1. HgGaAlSe3Te (space group P1): PBEsol bulk modulus 35 GPa
2. tetramanganese nitride (space group Pm-3m), under uniaxial strain of +0.8% in the [111] direction: HSE06 density of states within about 0.2 eV of the Fermi level 0.517 states/eV per atom, spin polarisation near the Fermi level -81.37 %, largest spin moment on one atom 4.181 μB; vs experiment: unstrained Mn4N (ε, Pm-3m): ordered moment = 3.85 μB (for Mn, 77 K, corner site Mn I (0,0,0), neutron diffraction)
3. CsRbO2 (space group C2/c): evGW0@r2SCAN calculated band gap 4.01 eV
4. Au3Mg (space group I4/mmm): HSE06 volume 17.4 Å³ per atom; vs experiment: Au3Mg (Cmcm): volume = 16.92 Å³/atom (diffraction)
5. Ni2Se3 (space group R-3m): rVV10 density of states within about 0.2 eV of the Fermi level 0.664 states/eV per atom, shear modulus (Hill average) 26.44 GPa, Young's modulus (Hill average) 70.35 GPa, elastic constant C11 121.7 GPa, elastic constant C12 61.17 GPa, elastic constant C13 46.65 GPa
6. carbon diselenide (space group P4_2/mnm), initialized in the P41212 phase: PBEsol+D3 (remark: doubtful: it includes the strain energy of another functional's geometry) energy relative to the P42/mnm structure -2.95 meV/atom
7. copper monoselenide (space group C2/m): MACE-MPA-0 (machine-learned potential) volume 18.5 Å³ per atom; vs experiment: CuSe (P63/mmc): volume = 19.31 Å³/atom (diffraction)
8. Rb2CaMgSb2 (space group P-4m2): PBEsol elastic constant C33 32.08 GPa, elastic constant C44 8.46 GPa, Poisson's ratio (Hill average) 0.262, longitudinal speed of sound in a polycrystal 3.190 km/s, transverse speed of sound in a polycrystal 1.812 km/s, elastic Debye temperature 181.1 K